- La5S8I15 in P1, No. 1: r²SCAN volume 44 Å³ per atom
- LiMn2VO6 in R3: r2SCAN+rVV10 volume 10 Å³ per atom
- FeO in P42/m, No. 84: r2SCAN+U volume 11 Å³ per atom; vs measured: FeO (R-3m): volume = 10.04 Å³/atom (12 K, diffraction)
- Zr3WOs3Si2 in P-62m, No. 189: r²SCAN volume 17 Å³ per atom
- TlAgTe in F-43m: GGA-PBEsol volume 28 Å³ per atom; vs measured: TlAgTe (Pnma): volume = 27.63 Å³/atom (diffraction)
- Cs2Pd3Se4 in Fmmm, No. 69: r²SCAN volume 30 Å³ per atom
- HfTaN3 in R3c: r²SCAN volume 12 Å³ per atom
- MnFeO2(OH)2 in P21, No. 4: r2SCAN+U volume 8 Å³ per atom
- ErIrSi3 in I4mm, No. 107: GGA-PBE volume 17 Å³ per atom
- SrPdTl2 in Cmcm, No. 63: GGA-PBE volume 27 Å³ per atom; vs measured: volume = 25.20 Å³/atom (273 K, diffraction)
- CsCrF3 in P3121, No. 152: r²SCAN volume 17 Å³ per atom
- Ag2S4O13 in P1, No. 1: r2SCAN+rVV10 volume 13 Å³ per atom
- Ta5NiGa3 in P63/mcm, No. 193: r2SCAN+rVV10 volume 16 Å³ per atom
- RhBe3 in P63/mmc: r²SCAN volume 9 Å³ per atom
- KFeS2 in C2, No. 5: r²SCAN volume 25 Å³ per atom; vs measured: KFeS2 (C2/c): volume = 24.80 Å³/atom (diffraction)
- BiTeBr in P3m1, No. 156: vdW-DF-cx volume 34 Å³ per atom
- Na5Co2F12 in P-1, No. 2: r2SCAN+U volume 12 Å³ per atom
- PtCuZn in I4mm, No. 107: r²SCAN volume 13 Å³ per atom
- Nb2FeSi2 in P4/mbm, No. 127: r²SCAN volume 15 Å³ per atom
- ordered TeI0.75Cl0.25 in P-1, No. 2: r2SCAN+D4 volume 39 Å³ per atom
- TlZr2N2 in I4/mmm, No. 139: r2SCAN+rVV10 volume 17 Å³ per atom
- Be6Fe2O9 in Cm, No. 8: r2SCAN+U volume 8 Å³ per atom
- Ba2Mn2CP2 in C2/m: r²SCAN volume 24 Å³ per atom
- HfZr2VAl3 in P-6m2, No. 187, ISPIN = 1: r²SCAN volume 18 Å³ per atom
- TlOF in P63mc, No. 186: optB86b-vdW volume 15 Å³ per atom
- LuTaO4 in P2/c, No. 13: HSE volume 12 Å³ per atom; vs measured: volume = 11.92 Å³/atom (diffraction)
- NaHfReH6 in P3m1, No. 156: r²SCAN volume 10 Å³ per atom
- Cs4Hf3Se14 in C2/c, No. 15: r2SCAN+rVV10 volume 32 Å³ per atom; vs measured: volume = 31.74 Å³/atom (153 K, diffraction)
- CsTeF7 in Cmcm: GGA-PBE volume 30 Å³ per atom
- V2O5 in Pmmn, No. 59: GGA-PBE volume 14 Å³ per atom; vs measured: volume = 12.80 Å³/atom (292 K, diffraction)
- MnCrF6 in P-1, No. 2: r²SCAN volume 12 Å³ per atom
- RbClO4 in Pnma, No. 62: r2SCAN+rVV10 volume 16 Å³ per atom; vs measured: volume = 16.82 Å³/atom (diffraction)